At the HSE06 level, Ag1 Bi1 C2 O6 (R3m) shows a calculated band gap of 3.7 eV.
According to r²SCAN+U, orthorhombic LaFeO3 (Pnma) has a volume of 12 Å³/atom. In experiments on it, the volume is 12.14 Å³/atom (275 K, diffraction).
At the r2SCAN level, Ba1 La4 O13 Si3 (P6₃) shows a volume of 14 Å³/atom.
According to r2SCAN, Na3Mg6Al(PO4)6 (R-3c) has a shear modulus of 58 GPa and a Young's modulus of 148 GPa.
According to HSE06, O6 Sn1 Ta2 (Pnma) has a calculated least direct gap of 3.10 eV and a calculated band gap with spin-orbit coupling of 2.87 eV.
According to r²SCAN+rVV10, S1 Si2 Te1 (P1) (temperature: 300) has a lattice thermal conductivity along c at 300 K by the Boltzmann equation in r2SCAN of 0.94 W/(m K).
At the HSE06, of the electrons alone, at long wavelengths level, TeO2 (Fdd2) shows a birefringence of 0.425 and a refractive index of 2.011. Experimentally, TeO2 (phase not stated) has a refractive index of 2.26 (at 633 nm, circularly polarised light). Experimentally, TeO2 (tellurite, Pbca) has a size of the birefringence of 0.35 (single crystal, at 671 nm).
At the r²SCAN+rVV10 level, a (0001)-oriented surface of Cu4 S1 Se3 (P6₃/mmc) shows a surface energy of 0.6 J/m2.